Simulation summary

Calculations on the Co-Pt-Ni compound Co$_3$Pt$_2$Ni$_3$ (P-4m2) (-0.8% biaxial strain in the (001) plane) with EAM (force field) yield a volume of 11.6 Å³ per atom. Calculations on ordered Si$_{0.25}$Ge$_{0.75}$O$_2$ (Immm) (-3% biaxial strain in the (001) plane) with PBEsol yield a volume of 8.6 Å³ per atom. Calculations on the Al-Zn compound AlZn (P4/mmm) with LDA yield a volume of 15.3 Å³ per atom. Calculations on the Sc-Mn-Co compound ScMnCo (Imma) with PET-OMat-S (machine-learned potential) (remark: not the ground state) yield a volume of 13.8 Å³ per atom. Calculations on Pb2ZrSnO6 (P4mm) (-0.5% biaxial strain in the (110) plane) with PET-MAD-S 1.6 (machine-learned potential) yield a volume of 14.1 Å³ per atom. With PBE+D3(BJ), we obtain for ordered Sn$_{0.8}$Ge$_{0.2}$Se$_2$ (P-3m1) (-1.2% uniaxial strain along [1-100]) a volume of 24.7 Å³ per atom. With PBE+U, we obtain for titanium orthosilicate (Cc) a volume of 19.6 Å³ per atom. With PBE, we obtain for RuNiGe2 (P4/mmm) (+1.5% biaxial strain in the (001) plane) a volume of 13.7 Å³ per atom. Calculations on lithium orthozirconate (Cmcm) with PBEsol yield a volume of 10.6 Å³ per atom. Calculations on rutile germanium dioxide (+1% uniaxial strain along [100]) with PBEsol yield a volume of 9.5 Å³ per atom. When unstrained GeO2 (P42/mnm) is measured, the volume is 9.26 Å³/atom (diffraction). With PBEsol, we obtain for ordered Ga$_{0.75}$Al$_{0.25}$As (R3m) a volume of 22.8 Å³ per atom. Calculations on SbAl5PAs5 (Cm) with r²SCAN+D4 yield a volume of 23.3 Å³ per atom. With PBEsol, we obtain for MnZnO2 (P3m1) (spins alternating (10-10) planes) a volume of 12.1 Å³ per atom. With SevenNet-l3i5 (machine-learned potential), we obtain for LiF (Fm-3m) (at 6 GPa) a volume of 7.8 Å³ per atom. As measured, LiF (Fm-3m) at ambient pressure has a volume of 8.17 Å³/atom (diffraction). Calculations on the Ni-Au-Hg compound Ni$_6$AuHg (P-6m2) (+0.75% biaxial strain in the (11-20) plane) with PET-OMat-S (machine-learned potential) yield a volume of 12.9 Å³ per atom. With PBE, we obtain for HfZr$_2$CN$_2$ (C2) (C2 order with 50% unlike pairs) a volume of 12.3 Å³ per atom.